We ran r²SCAN on Ti3Ir2Ga3 in P-62m and found that its volume per atom is 16 Å^3/atom.

We ran HSE on beta-ZnMoO₄ (remark: without LO-TO splitting) and found that its highest Γ-point phonon frequency is 917 cm⁻¹. In the lab, ZnMoO4 (P2/c) shows a highest zone-centre phonon of 878 cm⁻¹ (powder, FT-Raman).

We ran rVV10 on NbMoSeTe₃ in No. 156 (+3% biaxial strain in the (0001) plane, other dimensions held) and found that its lowest zone-center optical phonon frequency (negative if imaginary) is 17.42 cm⁻¹.

When NbTiPtSe₆ (niobium titanium platinum selenide) in No. 156 is calculated with PBEsol+DMFT, the largest long-lived d-shell local moment in the paramagnetic state is 0.205 μ_B, the largest unscreened (instantaneous) d-shell local moment is 1.714 μ_B and the effective mass enhancement is 1.136.

When ordered Zr₀.₅Ti₀.₅Se₂ in No. 10 is calculated with HSE (remark: doubtful), the calculated band gap Eg is 0.5 eV.

We ran GGA-PBEsol on Ti₂NbGe₆ (titanium niobium germanide) in No. 21 and found that its formation enthalpy is -0.5 eV atom⁻¹.

When IrAuCu2 in R3m is calculated with N12, the volume per atom is 14 Å^3/atom.

When Mn4Fe3Ni in Fmm2 is calculated with GGA-PBEsol, the B0 is 309 GPa.

We ran GGA-PBEsol on B1 TaC (+0.75% shear strain between [001] and [110]) and found that its electron-phonon resistivity at 300 K is 15 uOhm cm. As measured, unstrained TaC (NaCl type, Fm-3m) has a resistivity of 30 μΩ cm.

We ran r²SCAN+D3(BJ) on Mg2Al2Te4Se in P-3m1 (+0.5% uniaxial strain along [1-100]) and found that its volume per atom is 28 Å^3/atom.

When Cu₂HgSnSe₃Te in No. 8 (-0.5% biaxial strain in the (010) plane) is calculated with HSE, the volume per atom is 26 Å^3/atom.

We ran SevenNet-0+D3(BJ) (machine-learned potential) on Ga₂Te₂S₃ in No. 12 and found that its volume per atom is 26 Å^3/atom.

We ran r²SCAN+rVV10 on Cu₂CrS₄ (copper chromium sulfide) in No. 121 and found that its calculated band gap Eg is 0.4 eV.

When Sc₃AlN (scandium aluminum nitride) in No. 194 is calculated with r²SCAN, the near-Fermi-level density of states (DOS, window half-width ≈ 0.2 eV) is 0.807 states/eV per atom.

We ran HSE on LaMn₂Ge₂N in No. 65 and found that its volume per atom is 17 Å^3/atom.

When Ta2Nb7 in C2/m (-1% biaxial strain in the (100) plane) is calculated with r²SCAN, the unit-cell parameter a is 13.81 Å, the b lattice parameter is 4.622 Å, the lattice constant c is 5.433 Å, the D_calc is 10.42 g/cm³, the mean nearest-neighbour distance is 2.820 Å and the min. Nb–1NN distance is 2.809 Å.

When intermetallic KAg₂ in No. 74 is calculated with PET-OMAD-S (machine-learned potential), the B0 is 31 GPa.

We ran rVV10 on AtCl₃ in No. 36 and found that its unit-cell parameter a is 6.519 Å, its b lattice parameter is 9.489 Å, its lattice constant c is 7.964 Å, its D_calc is 4.265 g/cm³ and its mean nearest-neighbour distance is 2.587 Å.

We ran AM05 on intermetallic RuRh₃Pt₄ in No. 123 and found that its near-Fermi-level density of states (DOS, window half-width ≈ 0.2 eV) is 1.267 states/eV per atom.

We ran M08-SO on ordered CdSe₀.₆Te₀.₄ in No. 44 and found that its calculated direct band gap is 2.513 eV. Experiment gives CdSe0.6Te0.4 (hexagonal, P63mc) a band gap of 1.55 eV (film, optical absorption).

When 3R-WSe₂ is calculated with vdW-DF2, the calculated direct band gap is 1.282 eV. In the lab, WSe2 (2H, P63/mmc) shows a smallest direct gap of 1.71 eV (77 K, A exciton transition energy, exciton binding not added).

When NbIrCo2 in P4/mmm (+1.6% biaxial strain in the (110) plane) is calculated with PET-OMat-S (machine-learned potential), the volume per atom is 14 Å^3/atom.

When Nb₂Ni₄Al₃Ge₃ (niobium nickel aluminum germanide) in No. 139 is calculated with r²SCAN+rVV10, the volume per atom is 13 Å^3/atom.

We ran GGA-PBEsol on Fe2Ni3Au in P4/mmm (on the lattice of Fe2Ni3Cu) and found that its lowest zone-center optical phonon frequency (negative if imaginary) is 86.60 cm⁻¹.